{"formula": "rhombohedral BaCo2AsPO8", "sg": "No. 146", "xc": "PBE", "unit cell dimension a [Å]": 4.903, "cell length c [Å]": 24.48, "density [g/cm³]": 4.782, "average nearest-neighbor distance [Å]": 1.803}
{"formula": "TiAl", "sg": "P-6m2", "case": "+1% biaxial strain in the (0001) plane", "xc": "PBE", "unit cell dimension a [Å]": 2.908, "cell length c [Å]": 4.616, "density [g/cm³]": 3.676, "average nearest-neighbor distance [Å]": 2.854, "minimum first-shell distance around Al [Å]": 2.854, "distance from aluminum to the furthest atom in its first coordination sphere [Å]": 2.908, "expt.": "unstrained TiAl (P4/mmm): density 3.91 g/cm³"}
{"formula": "hexagonal zinc telluride", "sg": "No. 194", "case": "at 1 GPa", "xc": "PBEsol", "unit cell dimension a [Å]": 3.978, "cell length c [Å]": 6.578, "density [g/cm³]": 7.108, "average nearest-neighbor distance [Å]": 2.825, "average distance from the Zn site to its 8 nearest neighbors [Å]": 2.941, "expt.": "ZnTe (cubic, F-43m) at ambient pressure: density 5.72 g/cm³ (298 K)"}
{"formula": "orthorhombic chromium indium tin germanide Cr10In2SnGe3", "sg": "No. 42", "xc": "PBE", "unit cell dimension a [Å]": 4.847, "unit-cell edge length b [Å]": 14.46, "cell length c [Å]": 13.85}
{"formula": "orthorhombic ordered InP0.25As0.75", "sg": "No. 25", "case": "(001) in-plane biaxial strain of +1.2%", "xc": "PBEsol", "unit cell dimension a [Å]": 4.322, "unit-cell edge length b [Å]": 8.656, "cell length c [Å]": 5.941, "density [g/cm³]": 5.342, "average nearest-neighbor distance [Å]": 2.604, "minimum first-shell distance around As [Å]": 2.637}
{"formula": "orthorhombic sodium barium gadolinium silicide Na4BaGdSi8", "sg": "No. 46", "xc": "PBE+U", "unit cell dimension a [Å]": 10.03, "unit-cell edge length b [Å]": 16.98, "cell length c [Å]": 7.972}
{"formula": "monoclinic zirconium tantalum carbide Zr2Ta3C5", "sg": "No. 12", "case": "(001) in-plane biaxial strain of +0.75%", "xc": "PBEsol", "unit cell dimension a [Å]": 10.69, "unit-cell edge length b [Å]": 3.225, "cell length c [Å]": 7.834, "density [g/cm³]": 11.13, "average nearest-neighbor distance [Å]": 2.239, "minimum first-shell distance around C [Å]": 2.219}
{"formula": "orthorhombic thallium gallium titanium sulfide TlGaTi2S6", "sg": "No. 25", "xc": "PBEsol", "unit cell dimension a [Å]": 4.772, "unit-cell edge length b [Å]": 9.148, "cell length c [Å]": 5.510, "density [g/cm³]": 3.880, "average nearest-neighbor distance [Å]": 2.305}
{"formula": "HfZr2TiSe8", "sg": "P2/m", "case": "-1% biaxial strain in the (100) plane", "xc": "r²SCAN+D3(BJ)", "unit cell dimension a [Å]": 6.163, "unit-cell edge length b [Å]": 3.684, "cell length c [Å]": 12.75, "density [g/cm³]": 5.968, "average nearest-neighbor distance [Å]": 2.618, "minimum first-shell distance around Zr [Å]": 2.651}
{"formula": "monoclinic lithium vanadium fluoride Li2VF5", "sg": "No. 15", "xc": "PBE+U", "unit cell dimension a [Å]": 10.22, "unit-cell edge length b [Å]": 5.117, "cell length c [Å]": 7.271, "angle between the a and c axes of the conventional cell [°]": 111.0}
{"formula": "orthorhombic chromium(II) chloride", "sg": "No. 34", "case": "(001) in-plane biaxial strain of -0.8%", "xc": "PBEsol", "unit cell dimension a [Å]": 5.896, "unit-cell edge length b [Å]": 6.401, "cell length c [Å]": 3.374, "density [g/cm³]": 3.205, "average nearest-neighbor distance [Å]": 2.339, "minimum first-shell distance around Cl [Å]": 2.339, "expt.": "unstrained CrCl2 (Pnnm): density 2.88 g/cm³ (298 K)"}
{"formula": "tetragonal ordered In0.5Sc0.5N", "sg": "No. 115", "case": "(001) in-plane biaxial strain of +1%", "xc": "PBEsol", "unit cell dimension a [Å]": 3.535, "cell length c [Å]": 4.773, "density [g/cm³]": 5.229, "average nearest-neighbor distance [Å]": 2.114, "minimum first-shell distance around In [Å]": 2.171, "distance from indium to the furthest atom in its first coordination sphere [Å]": 2.171}
{"formula": "In3GaSe4", "sg": "P3m1", "case": "+1% biaxial strain in the (0001) plane", "xc": "rev-vdW-DF2", "unit cell dimension a [Å]": 4.023, "cell length c [Å]": 16.62, "density [g/cm³]": 5.203, "average nearest-neighbor distance [Å]": 2.636, "minimum first-shell distance around In [Å]": 2.640, "distance from indium to the furthest atom in its first coordination sphere [Å]": 2.804}
{"formula": "CdI2-type palladium ditelluride", "case": "(0001) in-plane biaxial strain of -2%", "xc": "PBEsol", "unit cell dimension a [Å]": 3.958, "cell length c [Å]": 5.198, "density [g/cm³]": 8.515, "average nearest-neighbor distance [Å]": 2.683, "minimum first-shell distance around Pd [Å]": 2.683, "distance from palladium to the furthest atom in its first coordination sphere [Å]": 2.683, "expt.": "unstrained PdTe2 (CdI2 type, P-3m1): a = 4.036, c = 5.128 Å, density 8.29 g/cm³ (polycrystal)"}
{"formula": "orthorhombic Ti2N2ClBr", "sg": "No. 25", "case": "(001) in-plane biaxial strain of +0.75%", "xc": "PBE+D3(BJ)", "unit cell dimension a [Å]": 3.323, "unit-cell edge length b [Å]": 3.958, "cell length c [Å]": 7.957, "density [g/cm³]": 3.794, "average nearest-neighbor distance [Å]": 2.178, "minimum first-shell distance around N [Å]": 2.003}
{"formula": "SrLuMn4O7", "sg": "Cc", "xc": "PBE+U", "unit cell dimension a [Å]": 6.166, "unit-cell edge length b [Å]": 11.19, "cell length c [Å]": 10.33, "angle between the a and c axes of the conventional cell [°]": 90.40}
{"formula": "TbFeB2C2", "sg": "I4/mmm", "xc": "PBE", "unit cell dimension a [Å]": 7.546, "cell length c [Å]": 8.113}
{"formula": "tetragonal vanadium tungsten oxide VWO5", "sg": "No. 107", "case": "at 5 GPa", "xc": "r2SCAN", "unit cell dimension a [Å]": 5.075, "cell length c [Å]": 8.688, "density [g/cm³]": 4.671, "average nearest-neighbor distance [Å]": 1.796, "minimum first-shell distance around W [Å]": 1.798, "distance from tungsten to the furthest atom in its first coordination sphere [Å]": 1.861}
{"formula": "BiSbSe2Te", "sg": "R3m", "xc": "PBE+D3(BJ)", "unit cell dimension a [Å]": 4.171, "cell length c [Å]": 28.76, "density [g/cm³]": 7.086, "average nearest-neighbor distance [Å]": 2.907, "minimum first-shell distance around Sb [Å]": 2.824, "distance from antimony to the furthest atom in its first coordination sphere [Å]": 3.138, "expt.": "a = 4.16, c = 29.41 Å (powder XRD of crushed crystals)"}
{"formula": "beta-tin monosulfide", "sg": "No. 63", "xc": "rev-vdW-DF2", "unit cell dimension a [Å]": 4.085, "unit-cell edge length b [Å]": 11.51, "cell length c [Å]": 4.100, "density [g/cm³]": 5.194, "average nearest-neighbor distance [Å]": 2.604, "expt.": "SnS (Pnma): density 5.08 g/cm³ (288 to 298 K)"}
{"formula": "monoclinic MgZnAs2O7", "sg": "No. 5", "xc": "PBEsol", "unit cell dimension a [Å]": 10.39, "unit-cell edge length b [Å]": 8.626, "cell length c [Å]": 6.388, "density [g/cm³]": 4.497, "average nearest-neighbor distance [Å]": 1.767, "angle between the a and c axes of the conventional cell [°]": 115.0}
{"formula": "tetragonal Y3Si6N11", "sg": "No. 100", "case": "at 3 GPa", "xc": "r2SCAN", "unit cell dimension a [Å]": 9.837, "cell length c [Å]": 4.816, "density [g/cm³]": 4.199, "average nearest-neighbor distance [Å]": 1.805, "minimum first-shell distance around Y [Å]": 2.336, "distance from yttrium to the furthest atom in its first coordination sphere [Å]": 2.519}
{"formula": "tetragonal lead ruthenium tin oxide Pb2RuSnO6", "sg": "No. 123", "xc": "PBE", "unit cell dimension a [Å]": 4.023, "cell length c [Å]": 8.250, "density [g/cm³]": 9.082, "average nearest-neighbor distance [Å]": 2.178}
{"formula": "tetragonal barium strontium hafnium oxide BaSrHf2O6", "sg": "No. 123", "case": "(110) in-plane biaxial strain of +0.8%", "xc": "PBEsol", "unit cell dimension a [Å]": 4.131, "cell length c [Å]": 8.315, "density [g/cm³]": 7.935, "average nearest-neighbor distance [Å]": 2.231, "minimum first-shell distance around O [Å]": 2.050, "distance from oxygen to the furthest atom in its first coordination sphere [Å]": 2.108}
{"formula": "rhombohedral ordered Hf0.25Zr0.75O2", "sg": "No. 166", "xc": "r2SCAN", "unit cell dimension a [Å]": 3.590, "cell length c [Å]": 35.17, "density [g/cm³]": 7.360, "average nearest-neighbor distance [Å]": 2.191}
{"formula": "orthorhombic arsenic sulfoiodide", "sg": "No. 62", "case": "(001) in-plane biaxial strain of +2%", "xc": "r²SCAN+D3(BJ)", "unit cell dimension a [Å]": 8.677, "unit-cell edge length b [Å]": 3.936, "cell length c [Å]": 9.905, "density [g/cm³]": 4.592, "average nearest-neighbor distance [Å]": 2.482, "minimum first-shell distance around As [Å]": 2.256}
{"formula": "K2Na2OI2", "sg": "I4/mmm", "case": "+3.6% biaxial strain in the (001) plane", "xc": "PBEsol", "unit cell dimension a [Å]": 5.400, "cell length c [Å]": 15.23, "density [g/cm³]": 2.947, "average nearest-neighbor distance [Å]": 2.590, "minimum first-shell distance around Na [Å]": 2.199, "distance from sodium to the furthest atom in its first coordination sphere [Å]": 2.199}
{"formula": "tetragonal strontium titanium tantalum oxide Sr2TiTaO6", "sg": "No. 123", "xc": "PBEsol", "unit cell dimension a [Å]": 3.967, "cell length c [Å]": 7.938, "density [g/cm³]": 6.646, "average nearest-neighbor distance [Å]": 2.126, "minimum first-shell distance around O [Å]": 1.983, "distance from oxygen to the furthest atom in its first coordination sphere [Å]": 1.986}
{"formula": "trigonal ordered Cd0.5Hg0.5Te", "sg": "No. 156", "xc": "r2SCAN", "unit cell dimension a [Å]": 4.640, "cell length c [Å]": 7.606, "density [g/cm³]": 6.653, "average nearest-neighbor distance [Å]": 2.843}
{"formula": "rhombohedral tantalum niobium nitride TaNb2N3", "sg": "No. 155", "case": "(0001) in-plane biaxial strain of -3%", "xc": "PBEsol", "unit cell dimension a [Å]": 4.925, "cell length c [Å]": 8.691, "density [g/cm³]": 11.15, "average nearest-neighbor distance [Å]": 2.186, "minimum first-shell distance around Nb [Å]": 2.188, "distance from niobium to the furthest atom in its first coordination sphere [Å]": 2.195}
{"formula": "monoclinic Ge2Si", "sg": "No. 12", "case": "(010) in-plane biaxial strain of +1%", "xc": "PBEsol", "unit cell dimension a [Å]": 17.41, "unit-cell edge length b [Å]": 3.943, "cell length c [Å]": 8.001, "density [g/cm³]": 4.308, "average nearest-neighbor distance [Å]": 2.414, "minimum first-shell distance around Si [Å]": 2.373}
{"formula": "monoclinic yttrium scandium indium nitride YScIn2N4", "sg": "No. 8", "case": "(100) in-plane biaxial strain of -2%", "xc": "r2SCAN", "unit cell dimension a [Å]": 11.10, "unit-cell edge length b [Å]": 3.261, "cell length c [Å]": 5.596, "density [g/cm³]": 6.963, "average nearest-neighbor distance [Å]": 2.280, "minimum first-shell distance around N [Å]": 2.228}